Simulation summary

Cd4LaY [F-43m] by DFT-HSE06 (remark: without LO-TO splitting) -> top zone-centre optical mode 171 cm-1
Mn6N [P-31m], -1.6% biaxial strain in the (0001) plane by DFT-HSE06 -> lowest ω$_{opt}$(Γ) (< 0 if imaginary) 187.8 cm-1
cubic Hf$_3$Au [#223] by DFT-PBEsol -> volume per atom 20 Å3/atom
monoclinic Cu$_2$ZnI$_3$Cl [#8] by PET-OMat-S+D3(BJ) (machine-learned potential) -> Hill shear modulus 12.41 GPa, E$_{Hill}$ 32.74 GPa, frequency of the highest optical mode at Γ in the computed cell 235.3 cm-1, mixing energy relative to Cu$_2$ZnI$_4$ and Cu$_2$ZnCl$_4$ in the P-42m structure 15.53 meV per atom, Poisson's ratio ν$_H$ in the Hill approximation 0.319, isotropic aggregate V$_P$ 2.996 km s⁻¹
tetragonal HfTiHg [#129], on the lattice of HfTiAg by MS2 -> average DOS within approximately ±0.2 eV of the Fermi level 0.959 states/eV per atom
tetragonal CaO [#136] by DFT-HSE06 -> theoretical direct band gap 4.503 eV [measured: CaO (Fm-3m): smallest direct gap 7.08 eV (assigned to Γ though others put the least direct gap at X, at an unstated temperature)]
Ga2AlP3 [P3m1], +2% biaxial strain in the (0001) plane, other dimensions held by CHGNet 0.3.0 (machine-learned potential) -> energy relative to the unstrained structure 8.609 meV per atom, mean biaxial stress (tension positive) 3.127 GPa
Tl2PdHgCl6 [C2/m] by DFT-r2SCAN -> total (electronic + ionic) dielectric constant 11